Computed values

zinc monoxide, Be(Zn), site fraction 1/18 by r²SCAN → length of lattice vector a 3.209 Å, c-axis length 5.180 Å, ⟨dNN⟩ (dopant site, 4-fold coordination) 1.704 Å, relative variation of the volume per atom -2.808 %
Mg₃Cd₄S₆Se in Cm, monoclinic, Bi(S) (site 2 of 6), site fraction 1/12 by r²SCAN → length of lattice vector a 13.85 Å, unit-cell parameter b 4.176 Å, c-axis length 12.38 Å, ⟨dNN⟩ (dopant site, 4-fold coordination) 2.825 Å, relative variation of the volume per atom 3.365 %
In2GaSb3 in P3m1, Ge substituting for Sb (site 4 of 6), 1 in 18 by r²SCAN → length of lattice vector a 4.494 Å, c-axis length 22.41 Å, ⟨dNN⟩ (dopant site, 4-fold coordination) 2.582 Å, relative variation of the volume per atom -1.371 %
CaHf₄S₈ in R3̄m, rhombohedral by r²SCAN → length of lattice vector a 7.224 Å, c-axis length 19.97 Å
Cs4Rb2SbBi in P-6m2 by r²SCAN → length of lattice vector a 6.492 Å, c-axis length 12.00 Å
dicobalt boride in I4/mcm, tetragonal, Ir(Co), site fraction 1/16 by PBEsol → length of lattice vector a 4.936 Å, c-axis length 4.235 Å, ⟨dNN⟩ (dopant site, 15-fold coordination) 2.496 Å, relative variation of the volume per atom 2.589 %
BaPdP in I41md by r²SCAN → length of lattice vector a 4.436 Å, c-axis length 14.68 Å, crystallographic density Dx 6.315 g/cm3, average nearest-neighbor distance 2.731 Å, shortest interatomic distance d_min 2.457 Å
LaY₅Bi₆ in C2/m, monoclinic, Te(Bi) (site 2 of 2), site fraction 1/18 by r²SCAN → length of lattice vector a 7.805 Å, unit-cell parameter b 13.53 Å, c-axis length 7.808 Å, ⟨dNN⟩ (dopant site, 6-fold coordination) 3.224 Å, relative variation of the volume per atom -0.300 %
SrPt₃Al₂ in P6/mmm, hexagonal by r²SCAN → length of lattice vector a 5.702 Å, c-axis length 3.889 Å; vs lab value: a = 5.663, c = 3.894 Å (293 K, diffraction)
Ca₄GaP in P4/mmm, tetragonal by r²SCAN → length of lattice vector a 5.040 Å, c-axis length 7.031 Å
chalcopyrite copper indium selenide, Te(In), site fraction 1/8 by r²SCAN → length of lattice vector a 5.826 Å, c-axis length 11.71 Å, ⟨dNN⟩ (dopant site, 4-fold coordination) 2.880 Å, relative variation of the volume per atom 1.107 %
ZnCrAlS₄ in Imma, orthorhombic by r²SCAN → length of lattice vector a 7.068 Å, unit-cell parameter b 7.080 Å, c-axis length 10.01 Å
In6Ga12As17Te in R3m by r²SCAN → length of lattice vector a 12.44 Å, c-axis length 20.31 Å
NdOI in P4/nmm by rev-vdW-DF2 → length of lattice vector a 4.046 Å, c-axis length 9.023 Å, crystallographic density Dx 6.455 g/cm3, average nearest-neighbor distance 2.683 Å, mean I–neighbor distance (17 nearest neighbors) 3.829 Å; vs lab value: a = 4.051, c = 9.172 Å
kieserite-type H₂CoSO₅, N(O) (next to 1 H and 1 S), 10% N doping by r²SCAN → length of lattice vector a 6.856 Å, unit-cell parameter b 7.756 Å, c-axis length 7.390 Å, ⟨dNN⟩ (dopant site, 2-fold coordination) 1.299 Å, relative variation of the volume per atom 0.013 %
Ga₂Al₄N₃P₃ in P3m1, trigonal, Te(P) (next to 4 Ga), site fraction 1/12 by r²SCAN → length of lattice vector a 3.530 Å, c-axis length 17.17 Å, ⟨dNN⟩ (dopant site, 4-fold coordination) 2.554 Å, relative variation of the volume per atom 1.965 %
In7P5As2 in I-4m2, Ge substituting for In (site 2 of 4), 1 in 14 by r²SCAN → length of lattice vector a 4.219 Å, c-axis length 41.47 Å, ⟨dNN⟩ (dopant site, 4-fold coordination) 2.473 Å, relative variation of the volume per atom -0.563 %
PdSe in P42/m, Be substituting for Pd (site 1 of 3), 1 in 16 by r²SCAN → length of lattice vector a 6.761 Å, c-axis length 6.968 Å, ⟨dNN⟩ (dopant site, 4-fold coordination) 2.331 Å, relative variation of the volume per atom -0.726 %
SrCu₂O₃ in Cmmm, orthorhombic, Sb(Cu), site fraction 1/12 by r²SCAN → length of lattice vector a 3.957 Å, unit-cell parameter b 11.57 Å, c-axis length 3.537 Å, ⟨dNN⟩ (dopant site, 4-fold coordination) 2.063 Å, relative variation of the volume per atom 2.239 %
trilithium niobate in I4̄3m, cubic, Mo(Nb), site fraction 1/4 by r²SCAN → length of lattice vector a 8.381 Å, ⟨dNN⟩ (dopant site, 3-fold coordination) 1.875 Å, relative variation of the volume per atom -0.565 %
YFePd₆ in P4/mmm, tetragonal by r²SCAN → length of lattice vector a 3.999 Å, c-axis length 7.908 Å
Ag₄Zn₂Sn₂S₂Te₅I in P1, triclinic, widely separated impurity pair by r²SCAN → length of lattice vector a 8.765 Å, unit-cell parameter b 11.60 Å, c-axis length 11.39 Å, shortest I···I pair distance d_min 5.441 Å
Na₅Li₃ in Im3̄m, cubic, Mg(Na) (next to 8 Na), site fraction 1/20 by r²SCAN → length of lattice vector a 7.900 Å, ⟨dNN⟩ (dopant site, 8-fold coordination) 3.384 Å, relative variation of the volume per atom -2.173 %
TiWMoAl₉ in Fmm2, orthorhombic, Zn(Al) (next to 8 Al, 1 Mo, 1 Ti and 2 W), site fraction 1/27 by r²SCAN → length of lattice vector a 5.356 Å, unit-cell parameter b 8.353 Å, c-axis length 16.09 Å, ⟨dNN⟩ (dopant site, 12-fold coordination) 2.766 Å, relative variation of the volume per atom -0.234 %